First-principles data

cubic Bi₂Ge₂O₇ in Fd3̄m, +1.2% axial strain in the [001] direction / r2SCAN / mean atomic volume 12.0 Å³ per atom
tetragonal Hf₃ScAs₂ in P4̄m2 / PET-OMat-S (machine-learned potential) / mean atomic volume 19.2 Å³ per atom
Au4TeO5 in I4mm / PBEsol / mean atomic volume 15.1 Å³ per atom
rhombohedral Mo₃Si₄C₇ in R3m, at a pressure of 2.5 GPa / PBEsol / mean atomic volume 11.1 Å³ per atom
trigonal TiCo₂NiSi₅ in P3m1 / PET-OMat-S (machine-learned potential) / mean atomic volume 13.5 Å³ per atom
PdBiSe in P213 / MACE-MPA-0 (machine-learned potential) / mean atomic volume 23.2 Å³ per atom
cubic Li₂ZnSn in F4̄3m / sX-LDA / mean atomic volume 16.8 Å³ per atom [observed: Li2ZnSn (Fm-3m): volume = 18.38 Å³/atom (diffraction)]
orthorhombic PdSn₃ in Cmce / PBEsol / mean atomic volume 22.3 Å³ per atom [observed: volume = 22.60 Å³/atom (diffraction)]
orthorhombic ordered Ge₀.₅Si₃.₅C in Imm2, at a pressure of 1.5 GPa / r2SCAN / mean atomic volume 15.6 Å³ per atom
tetragonal platinum(II) sulfide in P4₂/m / PET-OMAD-S (machine-learned potential) / mean atomic volume 16.8 Å³ per atom [observed: PtS (P42/mmc): volume = 18.36 Å³/atom (diffraction)]
tetragonal Cs₅AgO₂Te in P4/mmm / PBEsol / mean atomic volume 37.8 Å³ per atom
orthorhombic Ni₃AgCuGa₃ in Pmm2 / PBEsol / mean atomic volume 12.8 Å³ per atom
hexagonal MgPtGa in P6̄2m / PBEsol / mean atomic volume 16.7 Å³ per atom
monoclinic MgCdSn₄O₆ in Pm / rev-vdW-DF2 / mean atomic volume 18.1 Å³ per atom
rhombohedral Ga₃N₂As in R32 / r2SCAN+rVV10 / mean atomic volume 20.4 Å³ per atom
tetragonal Na₂ZnSnSe₄ in I4̄2m, at a pressure of 1 GPa / PBEsol / mean atomic volume 22.7 Å³ per atom